Simulation summary

formula & space group & system & theory & remark & result & experiment \\
\hline
Rh$_7$Pt$_2$ (0001) & P-31m, No. 162 & 19.8 Å film & GGA-PBEsol & - & work function 5.4 eV & - \\
double perovskite barium dysprosium niobate & - & antimony on the niobium site, 1 in 4 & r²SCAN & doubtful: the cells may be in different spin or electronic states, so their differences needn't come from the stated change & density of states within about 0.4 eV of the Fermi level 0.325 states/eV per atom; largest spin moment on one atom 4.973 μB & - \\
Sr2Ca2Mg2P2BiSb & Cm & - & PBEsol+D3 & - & mean electron effective mass 0.28 electron masses & - \\
ordered Hf$_{0.75}$Ti$_{0.25}$S$_{0.5}$Se$_{1.5}$ & C2, No. 5 & - & rev-vdW-DF2 & doubtful: the gap is so narrow that the bands may be crossed or inverted & computed band gap 0.1 eV & - \\
CoPt$_4$Ni$_3$Si$_8$ & Pm, No. 6 & - & r2SCAN+rVV10 & - & density of states within about 0.4 eV of the Fermi level 0.243 states/eV per atom & - \\
germanium monoselenide & R-3m, No. 166 & freestanding sheet, 2 layers & TPSS & - & electron affinity 3.9 eV & GeSe (Pnma): electron affinity 4.27 eV (ionisation energy less the band gap) \\
ordered In$_{0.75}$Al$_{0.25}$P$_{0.5}$Sb$_{0.5}$ & Cmm2, No. 35 & - & GGA-PBEsol & - & transverse speed of sound in a polycrystal 2.306 km/s; elastic Debye temperature 251.4 K & - \\
Ta$_3$V$_3$FeIr & R3, No. 146 & - & r2SCAN+rVV10 & - & volume 15 Å³ per atom & - \\
CaCu$_6$Sb$_4$ & P3, No. 143 & neutral missing antimony atom (7-fold site), 33-atom cell, from the pure elements & r2SCAN+SOC & doubtful: it includes the strain energy of another functional's geometry & formation energy 0.5 eV & - \\
caesium selenide (010) & Fdd2, No. 43 & 4.8 Å film & HSE & - & electron affinity 0.9 eV & - \\
V3Mo & Immm & - & r²SCAN & - & formation energy -0.1 eV per atom & - \\
Pd$_5$Au$_2$Zn$_2$ (100) & C2/m, No. 12 & 11.2 Å film & HSE & - & work function 4.7 eV & - \\
LaHfCo$_{10}$ & Pmmm, No. 47 & neutral missing cobalt atom (site 2 of 5), 24-atom cell & GGA-PBEsol & - & density of states within about 0.4 eV of the Fermi level 1.407 states/eV per atom; spin polarisation near the Fermi level -61.49 %; net spin moment of the cell 24.66 μB; largest spin moment on one atom 1.475 μB & - \\
Zr$_2$Ni$_2$Au & P4/mbm, No. 127 & - & r²SCAN & - & computed band gap 0.0 eV & - \\
Hf$_2$Au$_3$Cu & P4mm, No. 99 & - & GGA-PBEsol & without LO-TO splitting & highest zone-center phonon frequency 172 cm⁻¹ & - \\
Sc4AlAs3Se3 & Pmm2 & - & GGA-PBEsol & - & mean electron effective mass 1.49 electron masses & - \\
zircon scandium vanadate & - & iron on the vanadium site, 12.5% Fe & HSE & - & lattice constant a 6.769 Å; lattice constant c 6.102 Å; mean distance from the doped site to its 4 nearest neighbours 1.686 Å; change in volume per atom -0.102 % & - \\
Zr6NO2 & Pnnm & neutral N interstitial, 36-atom cell, from the pure elements & r2SCAN+D3(BJ)-ATM & - & formation energy -3.3 eV & - \\
Pd$_9$GaSn$_2$ & I4mm, No. 107 & - & GGA-PBEsol & - & density of states within about 0.4 eV of the Fermi level 0.419 states/eV per atom & - \\
ordered TiIrCoGa$_{0.5}$Al$_{0.5}$ & P-4m2, No. 115 & neutral cobalt-on-titanium antisite defect (site 1 of 2), 32-atom cell, from the pure elements & r²SCAN & doubtful: it includes the strain energy of another functional's geometry & formation energy 2.1 eV & - \\
ordered Zr$_{0.5}$Ti$_{0.5}$Ge$_{0.5}$Si$_{1.5}$ (100) & C2, No. 5 & 4.3 Å film & GGA-PBEsol & - & computed band gap 0.0 eV & - \\
ruthenium oxide & P4$_2$/mnm, No. 136 & hydrogen on the oxygen site, 1 in 16 & GGA-PBEsol & - & density of states within about 0.4 eV of the Fermi level 0.674 states/eV per atom & - \\
Zr$_2$TiN$_2$ (001) & C2/m, No. 12 & 11.3 Å film & SevenNet-l3i5 (machine-learned potential) & - & surface energy 1.4 J/m² & - \\
ScNbB$_3$ (001) & Cmcm, No. 63 & 6.2 Å film & HSE & - & computed band gap 0.0 eV & - \\